Calculated properties

Within HSE06, the (010) LaO₂ surface [#71] (slab thickness = 13.2 Å) is found to have a computed smallest direct gap of 4.681 eV.
Pd₂PtZn₂O₈ [#12] was studied in MACE-MPA-0 (machine-learned potential), where its bulk modulus equals 119 GPa.
Ra₂AsI [#166] was studied in HSE06, where its energy of formation equals -1.57 eV/atom.
Within HSE06, the (110) Ti₈AlSb₂ surface [#12] (slab thickness = 11.8 Å) is found to have a density of states within about 0.2 eV of the Fermi level of 0.671 states/eV per atom.
the (110) BaSr₃S₄ surface [#123] (slab thickness = 9.1 Å) was studied in HSE06, where its ionization energy equals 4.93 eV.
Within EAM (force field), Ta5W2 [R-3m] is found to have a lowest optical phonon at the zone centre (negative if imaginary) of 98.18 cm⁻¹.
Within LDA, IrNiSi [#216] is found to have a density of states within about 0.4 eV of the Fermi level of 0.417 states/eV per atom.
Within HSE06, the (100) Co₂Ni₈Zn surface [#12] (slab thickness = 18.2 Å) is found to have a largest spin moment on one atom of 2.354 μB.
A (001)-cut slab of NbGe (ca. 10 Å thick, outermost niobium exchanged for manganese) was studied in HSE06, where its computed band gap equals 0.00 eV.
Within HLE17, L21 TiCo₂Al (remark: doubtful) is found to have a density of states within about 0.4 eV of the Fermi level of 0.406 states/eV per atom and a largest spin moment on one atom of 0.948 μB. Experiment gives TiCo2Al (Fm-3m) an ordered moment of 0.35 μB (for Co).
Ti₃Sn₂N₅ [#12] was studied in PBEsol, where its lattice constant a equals 11.62 Å, its lattice constant b equals 3.073 Å, its lattice constant c equals 7.736 Å, its density equals 6.298 g/cm³, its mean distance to the nearest neighbour equals 2.039 Å and its β of the conventional cell equals 120.6 °.
A 2D form of SnSSe [#12] (number of layers: 2) was studied in PBEsol+D3(BJ), where its electron affinity equals 5.16 eV.
PtNi₃Ge₄ [#6] was studied in MACE-MPA-0 (machine-learned potential), where its bulk modulus equals 124 GPa.
the (11-20) IrB₃ surface [#194] (slab thickness = 7.3 Å) was studied in HSE06, where its density of states within about 0.2 eV of the Fermi level equals 0.253 states/eV per atom.
Si substituting for Bi in BiCrO3 [Pnma] (1 in 8) was studied in DD-r2SCANH (remark: not the ground state), where its computed widest gap near the Fermi level equals 1.310 eV, its computed gap between filled and empty levels equals 1.310 eV, its net spin moment of the cell equals 23 μB and its largest spin moment on one atom equals 2.550 μB. In the lab, undoped BiCrO3 (C2/c) shows a band gap of 2.7 eV (approximate value).
Within HSE06, the (10-11) Au₆Cu₇ surface [#166] (slab thickness = 8.4 Å) is found to have a computed band gap of 0.00 eV.
Within HSE06, the (001) La₆ZnGa₅ surface [#71] (slab thickness = 7.9 Å) is found to have a work function of 3.37 eV.
Within optB86b-vdW, Ba3Sr3Ir3AlGa2 [Cm] (remark: doubtful: it includes the strain energy of another functional's geometry) is found to have an energy of formation of -0.43 eV/atom.
The Sn(Ir)⁰ defect (site 2 of 3) in Ca₂Ir₄Ga₃Sn [#115] (30-atom host supercell, chemical potentials taken from the elemental phases) was studied in PBEsol, where its defect formation energy equals 0.87 eV.
Within r2SCAN, the V(In)⁰ defect in TmNi₄In [#216] (periodic cell with 24 atoms) is found to have a spin polarisation near the Fermi level of -51.87 % and a largest spin moment on one atom of 1.671 μB.
Within PBEsol, Sm substituting for La in LaAg4Zn [F-43m] (1 in 4) is found to have a density of states within about 0.4 eV of the Fermi level of 0.765 states/eV per atom, a spin polarisation near the Fermi level of 38.29 %, a net spin moment of the cell of 5.817 μB and a largest spin moment on one atom of 5.636 μB.
The Zr(Y) defect in SrYIr₄ [#216] (1 out of 4) was studied in PBEsol, where its density of states within about 0.4 eV of the Fermi level equals 0.764 states/eV per atom.
A neutral Ru-on-Zn antisite in RuPdZnGa [F-43m] (32-atom cell, from the pure elements) was studied in r2SCAN+rVV10, where its defect formation energy equals 2.14 eV.
A (001)-cut slab of LaZn₂In (thickness ≈ 8 Å, indices referred to the ordered cell) was studied in HSE06, where its density of states within about 0.2 eV of the Fermi level equals 0.536 states/eV per atom.
Within HSE06, Lu₄Sc₂IrO₁₂ [#1] is found to have a transverse speed of sound in a polycrystal of 2.963 km/s and an elastic Debye temperature of 426.6 K.
A neutral O interstitial in Ti2VO5 [C2/c] (32-atom cell) was studied in CAM-B3LYP, where its computed widest gap near the Fermi level equals 3.354 eV, its computed gap between filled and empty levels equals 3.354 eV, its net spin moment of the cell equals 10 μB and its largest spin moment on one atom equals 2.120 μB.
Within r2SCAN, the (110) surface of Mn2FeAl3 [P4/mmm] (6.0 Å film) (remark: doubtful) is found to have a work function of 4.65 eV.
Within PET-MAD-S 1.6 (machine-learned potential), the V(Hf)⁰ defect in HfZr₂MoC₄ [#160] (32-atom host supercell, chemical potentials taken from the elemental phases) is found to have a defect formation energy of 7.51 eV.
Within r2SCAN, Ca₃Cu₈Ga₃ [#2] is found to have a density of states within about 0.4 eV of the Fermi level of 0.396 states/eV per atom.
Within PET-MAD-S 1.6 (machine-learned potential), a neutral Pt vacancy (next to 4 Ag and 8 Pt) in HfPt6Ag [P4/mmm] (32-atom cell, from the pure elements) is found to have a defect formation energy of 1.33 eV.
Within r2SCAN+rVV10, the (101) La₂Hf₂O₅Se₂ surface [#139] (slab thickness = 8.0 Å) is found to have an ionization energy of 4.24 eV.
Within MACE-MPA-0 (machine-learned potential), the In(Sn) defect (site 3 of 3) in Pb₅Sn₃S₄Se₄ [#25] (1 out of 6) is found to have a substitution energy of 0.05 eV.